V2MoO8 [Cmm2] / CHGNet 0.3.0 (machine-learned potential) / atomic volume: 13.7 Å³ per atom [lab value: volume 13.18 Å³/atom (diffraction)]
iodine chloride (ICl) [Cmcm, No. 63] / rVV10 (remark: doubtful: it relaxed to a cell whose proportions differ from the given one's by over 8%) / atomic volume: 33.8 Å³ per atom [lab value: ICl (P21/c): volume 35.72 Å³/atom (diffraction)]
In2Ga2AsP2Sb [P2, No. 3], +1% biaxial strain in the (100) plane / r2SCAN / theoretical direct band gap: 0.197 eV
Rb2TaNbS6 [Imm2, No. 44] / HSE06 / formation energy from the elements: -1.13 eV per atom